Computed values

Task: estimate the PBE result for a (110) film of titanium aluminide (approx. thickness: 8 Å, orientation: {100} (parent cubic basis), substitution: Ga for outermost Al).
Answer: calculated band-gap energy 0.00 eV

Task: estimate the PBEsol result for a sheet of ZrPt2Se3Te3 (remark: doubtful).
Answer: work function φ 4.45 eV

Q: What does PBEsol give for the (001) surface of TaW6 (C2/m) (14.0 Å film)?
A: The electronic density of states near the Fermi level (within about 0.2 eV) is 0.593 states/eV per atom.

Task: estimate the r²SCAN result for a sheet of Hf3SnSe2S6.
Answer: E_vac − E_CBM 6.27 eV

Q: What does PBEsol give for Ag substituting for Si (site 1 of 3) in SnSi3O8 (Pmmm) (1 in 9)?
A: The substitution energy E_sub is 10.31 eV.

Task: estimate the PBE result for LiAuS (Fddd, No. 70).
Answer: lattice constant a 9.011 Å, b-axis lattice constant 9.146 Å and c 11.30 Å
In experiments on it, a = 8.925, b = 8.969, c = 11.206 Å (153 K, diffraction, on the paper's own axes).

Task: estimate the PET-OMAD-S+D3(BJ) (machine-learned potential) result for a neutral Se-on-S antisite defect (Se_{S}) (next to 1 Hf and 2 Sn) in HfSnS2Se2 (Pm, No. 6) (relative to the pure elements, supercell of 24 atoms).
Answer: defect formation energy 0.42 eV

Task: estimate the r²SCAN result for the (010) surface plane of CoNiGeSi (Pmc21, No. 26) (film thickness 17.3 Å).
Answer: electronic density of states near the Fermi level (within about 0.2 eV) 0.319 states/eV per atom